At the GGA-PBEsol level, YRhH6 [R-3m] shows an E_f of -0.46 eV per atom.
According to rVV10, C22H25Br2NO2S2Si [P-1] has a lattice constant a of 8.856 Å, a unit-cell parameter b of 9.059 Å, a lattice constant c of 15.81 Å, a theoretical density of 1.652 g/cm3 and an average nearest-neighbor distance ⟨d_NN⟩ of 1.218 Å.
At the PET-MAD-S 1.6 (machine-learned potential) level, ZnNbF6 [Fm-3m] (remark: without LO-TO splitting) shows a highest-frequency Γ mode without LO–TO splitting of 662 cm^-1.
According to rev-vdW-DF2, InGaO3 [Cmc21] has a direction-averaged hole mass m_h (harmonic mean) of 1.526 m_e.
At the GGA-PBE level, Tb2V2Hg [P2/m] shows a cell volume per atom of 22.5 Å3/atom.
At the vdW-DF3-opt2 level, CsRbAgBi [Ama2] (remark: doubtful: it includes the strain energy of another functional's geometry) shows an E_f of -0.35 eV per atom.
According to TASK, tialite (Al2TiO5) (+2.4% biaxial strain in the (001) plane) has a direction-averaged hole mass m_h (harmonic mean) of 1.022 m_e.
According to HSE, Tl2SnF2Cl4 [C2/m] (+2% biaxial strain in the (001) plane) has a calculated band-gap energy of 4.01 eV.
At the PBEsol+SOC level, CoCuO4 [Cmmm] shows a mean density of states in a window of roughly ±0.2 eV centred on E_F of 0.737 states/eV per atom, a max. atomic spin moment m_s of 0.923 Bohr magnetons and a highest atom-resolved orbital moment m_L in absolute value of 0.030 Bohr magnetons.
According to BEEF-vdW, TaRuCoAl [Pmmm] has a mean density of states in a window of roughly ±0.2 eV centred on E_F of 0.569 states/eV per atom, an average electron speed at the Fermi level of 3.351 10⁵ m/s, a spin polarization around the Fermi energy of 46.72 %, a max. atomic spin moment m_s of 0.699 Bohr magnetons, a magnetocrystalline anisotropy energy (positive for an easy axis) of 0.084 meV atom⁻¹ and a K_u of 0.988 MJ/m³.
According to RPA@r2SCAN, Al (at 5 GPa) has an enthalpy difference with respect to bcc of -123.6 meV atom⁻¹.
According to MS1, TiRuRhAl [F-43m] has a cell volume per atom of 13.8 Å3/atom.
According to r²SCAN, PuPd2Si2 [I4/mmm] (+1.6% biaxial strain in the (110) plane) has a mean density of states in a window of roughly ±0.4 eV centred on E_F of 0.928 states/eV per atom and a max. atomic spin moment m_s of 5.026 Bohr magnetons.
According to r²SCAN, MgMn2Hg2Te5 [Cm] has an E_f of -0.51 eV per atom.
According to AM05, BaSrTiRuO6 [F-43m] has a total magnetic moment per atom of 0.19 μB per atom.
According to r²SCAN, Ni2Pd2Sn3 [Amm2] (on the lattice of Ni2Cu2Sn3) has a mean density of states in a window of roughly ±0.2 eV centred on E_F of 0.515 states/eV per atom, a shear modulus (VRH average) of 27.32 GPa, an E_Hill of 76.95 GPa, a Poisson's ratio (Hill) of 0.408, a longitudinal wave velocity of the polycrystalline aggregate of 4.272 km/s and a transverse sound velocity v_t of the polycrystalline aggregate of 1.683 km/s.
At the HSE level, double perovskite Sr2AlNbO6 (+3.6% uniaxial strain along [111], other dimensions held) shows a calculated direct band gap of 4.451 eV, a ΔE vs. the undeformed cell of 15.96 meV atom⁻¹ and a uniaxial stress (tension positive) of 11.73 GPa.
At the GGA-PBEsol level, Hf3Ga3Al2 [Pmmm] (on the lattice of Ti3Ga3Al2) shows a Debye temperature Θ_D from the average sound velocity of 406.7 K.
According to r²SCAN, ZrPd5Ga [P4/mmm] (+1% uniaxial strain along [001]) has a mean density of states in a window of roughly ±0.2 eV centred on E_F of 0.165 states/eV per atom, a ΔE vs. the undeformed cell of 0.589 meV atom⁻¹ and a uniaxial stress (tension positive) of 1.065 GPa.
According to PBEsol+SOC, hexagonal TaB2 (+3% biaxial strain in the (10-10) plane) has a mean density of states in a window of roughly ±0.2 eV centred on E_F of 0.361 states/eV per atom and an average electron speed at the Fermi level of 8.012 10⁵ m/s.
At the mBEEF level, AgBi2F8 [C2/m] (at 10 GPa) shows a mean density of states in a window of roughly ±0.4 eV centred on E_F of 0.385 states/eV per atom.
At the Stillinger-Weber (force field) level, HgZnSe2 [Cm] (+1.5% uniaxial strain along [11-20]) shows a ΔE vs. the undeformed cell of 1.256 meV atom⁻¹ and a uniaxial stress (tension positive) of 1.108 GPa.
According to MS-PBEl, CuAl2-type Cr2B (+1% biaxial strain in the (001) plane) has a cell volume per atom of 9.3 Å3/atom. In the lab, unstrained Cr2B (I4/mcm) shows a volume of 9.67 Å³/atom (diffraction).
At the SOGGA level, Ta4VPd [Amm2] (+2% uniaxial strain along [100]) shows a mean density of states in a window of roughly ±0.2 eV centred on E_F of 0.939 states/eV per atom, a ΔE vs. the undeformed cell of 3.015 meV atom⁻¹ and a uniaxial stress (tension positive) of 2.962 GPa.
At the PBEsol+DMFT level, MoZn7 [Fm-3m] shows a highest long-lived on-site d-electron moment in the paramagnetic (PM) phase of 0.193 Bohr magnetons, a maximum short-time (τ = 0) d-shell moment of 1.733 Bohr magnetons and a m*/m_band of 1.111.
At the N12 level, In2B2PSb3 [P-4m2] shows a Debye temperature Θ_D from the average sound velocity of 283.9 K.
According to HSE, CaIrIn [Pnma] has an E_f of -0.47 eV per atom.
According to r²SCAN, Cu2SrSe2 [P-3m1] (remark: doubtful: the cell is unstable against strain in DFT) has an elastic modulus C11 of 113.8 GPa, an elastic modulus C12 of 42.16 GPa, an elastic modulus C13 of 39.64 GPa, an elastic modulus C33 of 121.0 GPa and an elastic modulus C44 of -16.86 GPa.
At the rev-vdW-DF2 level, WV2S2Se4 [P3m1] (+4.5% shear strain between [11-20] and [1-100]) shows a mean density of states in a window of roughly ±0.2 eV centred on E_F of 0.327 states/eV per atom, a spin polarization around the Fermi energy of -5.96 %, a max. atomic spin moment m_s of 0.804 Bohr magnetons, a ΔE vs. the undeformed cell of 7.360 meV atom⁻¹ and a shear stress τ of 2.620 GPa.
According to CAM-B3LYP, Sn2PtS3Se3 [P3m1] (at 1.5 GPa) has a calculated direct band gap of 4.441 eV.
At the GGA-PBEsol level, Sn2GeTeSe3 [P1] shows a mean density of states in a window of roughly ±0.4 eV centred on E_F of 0.360 states/eV per atom.
According to r²SCAN, Zr6IrCo [I4/mmm] has an E_f of -0.35 eV per atom.